Computed values

[PBE0] Sb2SSeTe (R3m), -1.5% biaxial strain in the (0001) plane (remark: doubtful: the step to a band edge, which was taken from another method's bands, may not hold here): calculated E_gap = 0.90 eV
[MACE-MPA-0 (machine-learned potential)] Re₃Si (Pm-3n, #223): lowest zone-centre optic mode frequency (negative when imaginary) = -72.07 cm^-1
[rVV10] AlN (F-43m, #216): volume per atom = 10.8 Å3/atom; vs measured: AlN (P63mc): volume = 10.43 Å³/atom (diffraction)
[DFT (LDA)] 1T-PtTe₂: volume per atom = 23.5 Å3/atom; vs measured: volume = 24.43 Å³/atom (diffraction)
[HSEsol] HfZr3O8 (P2): calculated E_gap = 5.88 eV
[TPSS] zinc-blende AlP (F-43m, #216), -1.2% biaxial strain in the (110) plane: volume per atom = 20.4 Å3/atom
[DFT (PBEsol)] MgZn₃O₄ (P-4m2, #115), +1.5% uniaxial strain along [110]: volume per atom = 11.8 Å3/atom
[DFT (r2SCAN)] CaMg₂As₂ (P-3m1, #164), +1.6% biaxial strain in the (0001) plane: lowest zone-centre optic mode frequency (negative when imaginary) = 111.8 cm^-1
[DFT (LDA)] SrAl₂ZrO₆ (P4/mmm, #123): direction-averaged hole mass m_h (harmonic mean) = 0.769 m_e
[DFT (PBE)] HfSiO₄ (P-42₁m, #113) (remark: without LO-TO splitting): ω_max(Γ) = 849 cm^-1; vs measured: HfSiO4 (I41/amd): highest zone-centre phonon = 1018 cm⁻¹ (Raman spectroscopy)
[MACE-MPA-0 (machine-learned potential)] GaS, isolated sheet (remark: without LO-TO splitting): ω_max(Γ) = 323 cm^-1
[B3LYP+D3(BJ)-ATM] Ba₂BiTaO₆ (R-3, #148), -0.8% biaxial strain in the (0001) plane: calculated direct band gap = 4.081 eV; vs measured: Ba2BiTaO6 (R-3): band gap = 3.2 eV (film, 40 nm, optical absorption)
[DFT (PBE)] Ge7Si3 (R3m), at 1 GPa: volumetric strain = -1.414 %
[DFT (r2SCAN)] Zr3TiO8 (Amm2), at 4 GPa: calculated E_gap = 3.19 eV
[PBE0@PBE] In₃GaSe₄ (P3m1, #156), -1% uniaxial strain along [0001]: calculated direct band gap = 1.548 eV
[revPBE] Sc₂PCl₃ (P4/mmm, #123), +1.5% uniaxial strain along [110]: volume per atom = 23.8 Å3/atom
[SevenNet-l3i5 (machine-learned potential)] ScAlN₂ (P3m1, #156): VRH shear modulus G = 60.88 GPa, Hill Young's modulus E_H = 161.3 GPa, C11 = 260.1 GPa, C12 = 114.9 GPa, C13 = 113.1 GPa, C33 = 195.2 GPa
[MACE-MPA-0 (machine-learned potential)] InGa2AlO6 (R3), -4.5% uniaxial strain along [1-100]: energy difference ΔE with respect to the unstrained lattice = 17.25 meV per atom, uniaxial stress σ (positive in tension) = -12.10 GPa
[WC] Co4HfZrSi4 (C2/m), -1% biaxial strain in the (010) plane: calculated E_gap = 0.00 eV
[DFT (PBEsol)] HfNb₄N₅ (Immm, #71), at 15 GPa: unit-cell parameter a = 3.057 Å, cell parameter along the b axis = 4.308 Å, lattice parameter c = 15.56 Å, density = 10.05 g/cm^3, avg. NN distance r_NN = 2.152 Å, distance from hafnium to the closest atom in its first coordination shell = 2.144 Å
[DFT (PBEsol)] zinc-blende SiGe, -0.8% biaxial strain in the (110) plane: energy difference ΔE with respect to the unstrained lattice = 1.683 meV per atom, half-trace of the in-plane stress tensor (compression negative) = -1.522 GPa
[DFT (PBE)] In₂Al₈P₅Sb₅ (Cm, #8), +3% uniaxial strain along [010]: volume per atom = 26.5 Å3/atom
[AM05] GaAl2Sb3 (Imm2): direction-averaged hole mass m_h (harmonic mean) = 0.115 m_e
[SevenNet-l3i5 (machine-learned potential)] NaAg₂NbS₄ (I-42m, #121): enthalpy of formation = -0.65 eV atom⁻¹
[MACE-MPA-0 (machine-learned potential)] α-W2C (P-3m1), -0.8% biaxial strain in the (0001) plane: energy difference ΔE with respect to the unstrained lattice = 2.035 meV per atom, half-trace of the in-plane stress tensor (compression negative) = -3.238 GPa
[DFT (PBE)] Mo (Im-3m): density of states within about 0.2 eV of the Fermi energy = 0.615 states/eV per atom, average v_F = 8.061 10⁵ m/s
[DFT (PBEsol)] TiNbGeSi₃ (C2, #5), +0.5% uniaxial strain along [100]: volume per atom = 14.5 Å3/atom
[DFT (PBE)] Zr₂NbN₃ (C2/c, #15): volume per atom = 11.7 Å3/atom
[DFT (PBE)] BaSrF₂Cl₂ (Imma, #74), +0.75% uniaxial strain along [001]: volume per atom = 22.5 Å3/atom
[MACE-MPA-0 (machine-learned potential)] VWC (Pmn2₁, #31): volume per atom = 11.8 Å3/atom
[DFT (PBEsol)] AlIn₃NSb₃ (R3m, #160), +2.4% biaxial strain in the (0001) plane, other dimensions held: avg. NN distance r_NN = 2.354 Å, distance from indium to the closest atom in its first coordination shell = 2.300 Å, longest center-to-vertex distance in the In coordination polyhedron = 2.300 Å
[DFT (PBE)] ZrTa2W3C6 (Cm), +1.6% uniaxial strain along [010]: density of states within about 0.4 eV of the Fermi energy = 0.376 states/eV per atom, energy difference ΔE with respect to the unstrained lattice = 3.475 meV per atom, uniaxial stress σ (positive in tension) = 6.539 GPa